Computed values

Within GGA-PBEsol, Al3YLa2O9 (space group P4/mmm) (remark: doubtful) is found to have a hole mass (harmonic mean over directions) of 1.387 m_e.
AlGaBN3 (space group P3m1) (pressure: 1.5 GPa) was studied in GGA-PBE, where its hole mass (harmonic mean over directions) equals 0.677 m_e.
tetragonal TiCaO3 (space group I4/mcm) (-2% uniaxial deformation along [110]) was studied in GGA-PBEsol, where its hole mass (harmonic mean over directions) equals 0.654 m_e.
Within GGA-PBEsol, ordered Zr0.75Ti0.25O2 (space group Amm2) (pressure: 12 GPa) (remark: doubtful) is found to have a hole mass (harmonic mean over directions) of 1.762 m_e.
A 2D slab of ReNbS4 was studied in GGA-PBEsol, where its hole mass (harmonic mean over directions) equals 1.990 m_e.
ordered YGa0.5In0.5N2 (space group Cm) was studied in r²SCAN, where its hole mass (harmonic mean over directions) equals 0.600 m_e.
Within AM05, CuLaOS (space group P4/nmm) is found to have a hole mass (harmonic mean over directions) of 0.766 m_e.
SnRbBr2I (space group P4/mmm) was studied in GGA-PBE, where its hole mass (harmonic mean over directions) equals 0.050 m_e.
ordered Mg0.5Zn0.5O (space group R3m) ((0001) plane strained biaxially by +1.2%) was studied in r²SCAN (remark: doubtful), where its hole mass (harmonic mean over directions) equals 0.798 m_e.
ordered Sn0.25Ge0.25Si0.5O2 (space group Pmmm) was studied in GGA-PBEsol, where its hole mass (harmonic mean over directions) equals 1.410 m_e.
Within RPBE, Pb2ScTaO6 (space group Amm2) (remark: doubtful) is found to have a hole mass (harmonic mean over directions) of 0.658 m_e.
PbGeO2 (space group Cm) (constrained to the SnGeO2 lattice) was studied in rev-vdW-DF2 (remark: doubtful), where its hole mass (harmonic mean over directions) equals 1.761 m_e.
AlInZn3O6 (space group R3m) was studied in GGA-PBE, where its hole mass (harmonic mean over directions) equals 1.055 m_e.
α-V2O5 (space group Pmmn) (+1% biaxial strain in the (100) plane) was studied in RPBE, where its hole mass (harmonic mean over directions) equals 3.347 m_e.
Within GGA-PBEsol, NaOH (space group Pbcm) ((010) plane strained biaxially by -0.75%) (remark: doubtful) is found to have a hole mass (harmonic mean over directions) of 1.348 m_e.
Within LDA, ordered Mg0.4Cd0.6S0.2Te0.8 (space group Cm) (-2.4% uniaxial deformation along [010]) (remark: doubtful) is found to have a hole mass (harmonic mean over directions) of 0.521 m_e.
SrAl2HfO6 (space group Imm2) (+0.8% biaxial strain in the (001) plane) was studied in GGA-PBE, where its hole mass (harmonic mean over directions) equals 1.211 m_e, its energy relative to the unstrained cell equals 1.069 meV/atom and its mean in-plane stress, positive in tension equals 2.293 GPa.
Within GGA-PBEsol, 2H-AlCuO2 (remark: doubtful) is found to have a hole mass (harmonic mean over directions) of 5.004 m_e. In the lab, AlCuO2 (delafossite 3R, R-3m) shows a hole mass of 0.6 m_e (single crystal, in the basal plane, 300 K, ARPES).
BiZrCaKO6 (space group F-43m) (constrained to the KCaZrNbO6 lattice) was studied in RPBE (remark: doubtful), where its hole mass (harmonic mean over directions) equals 1.354 m_e.
ordered Ge0.5Si0.5O2 (space group F-43m) (constrained to the SnSiO4 lattice) was studied in r²SCAN (remark: doubtful), where its hole mass (harmonic mean over directions) equals 1.873 m_e.
Within GGA-PBEsol, ordered CdS0.25Se0.5Te0.25 (space group Pmm2) is found to have a hole mass (harmonic mean over directions) of 0.140 m_e.
Within rSCAN, Zr2HfSiO8 (space group Pmmm) is found to have a hole mass (harmonic mean over directions) of 2.497 m_e.
Within GGA-PBEsol, c-HfO2 is found to have a hole mass (harmonic mean over directions) of 0.716 m_e.
Within GGA-PBEsol, Al4PAs2Sb (space group Pm) (+1.6% uniaxial strain along [001]) (remark: doubtful) is found to have a hole mass (harmonic mean over directions) of 0.372 m_e.